Simulation summary

formula, symmetry, functional, remark, heat of formation [eV atom⁻¹], measured
Y2ScAg3O6, C2/m, DFT (r2SCAN), -, -2.5, -
Cd1 Mg1 O2, R3m, DFT (LDA), -, -1.9, -
Au5Si, P-62m, DFT (LDA), doubtful: it includes the strain energy of another functional's geometry, 0.1, -
C1 Ti2 V1, P6₃/mmc, hybrid DFT (HSE06), -, -0.4, -
BaSrTe2, R-3m, DFT (PBEsol), -, -1.8, -
VMo2, C2/m, DFT (r2SCAN), -, -0.1, -
Hg1 Mg5 S2 Se2 Te2, P1, vdW-DF3-opt1, -, -1.0, -
BaCuAgVS4, C2, DFT (PBEsol), -, -0.9, -
Al1 Ge1, Cm, LAK, doubtful: it includes the strain energy of another functional's geometry, 0.2, -
LiSc2BiO6, R3, DFT (r2SCAN), -, -2.5, -
Mg1 Sc1 Se2, P4/mmm, RPA@r²SCAN, doubtful: it includes the strain energy of another functional's geometry, -1.6, -
Au2 K3 P2 Rb1, Pm, WC, -, -0.5, -
Ba1 In1 Sn1 Zn1, R3m, SCAN, doubtful: it includes the strain energy of another functional's geometry, -0.4, -
O1 Zr3, P6₃22, r²SCAN+rVV10, -, -1.6, -
AgRhSnS4, Imma, r²SCAN+rVV10+SOC, doubtful: it includes the strain energy of another functional's geometry, -0.6, -
Mn3 S2 Te2 Zn1, R3m, DFT (PBEsol), not the ground state, -0.2, -
Be1 Cd4 Se6 Zn1, Cm, PET-OMAD-S (machine-learned potential), -, -0.6, -
CsAgPbF6, P312, DFT (PBEsol), -, -2.0, -
Mg1 Se2 Ti3 Zr3, P6̄2m, DFT (PBEsol), -, -0.6, -
Ag2 Hf3 Pd1, P4/mmm, r²SCAN+D3(BJ)-ATM, -, -0.1, -
C1 Ga2 Hf4 N1, P3̄m1, LAK, doubtful: it includes the strain energy of another functional's geometry, -1.0, -
Cu2 Ge1 P1 Sr1, I4mm, DFT (PBEsol), -, -0.5, -
Cd1 In1 Sb1 Te1, R3m, RPA@r²SCAN, -, -0.3, -
ZnCd2Se3, Cc, DFT (PBEsol), -, -0.6, -
Ge2 Nb1 Si2 W1, Cmmm, LAK, -, -0.1, -
Cl6 Cs2 Ir1 Na1, P3̄m1, MS-PBEl, -, -1.4, -
Ge1 Se2 Sr1, Cm, DFT (r2SCAN), -, -1.2, -
Ge1 Si2 Sn3, P1̄, PET-MAD-S 1.6 (machine-learned potential), -, 0.1, -
Co1 Ni3, R3̄m, MACE-MPA-0 (machine-learned potential), -, 0.0, -
Pb3 S1 Se1 Te3 Zn2, Cm, DFT (r2SCAN), -, -0.5, -
Ge1 Ir1, P6₃/mmc, DFT (PBEsol), -, -0.3, Ge1 Ir1 (Pnma): formation enthalpy = -66.2 kJ/mol (by direct synthesis calorimetry)
Y3 Zn2, Cmmm, PET-OMAD-S (machine-learned potential), -, -0.2, -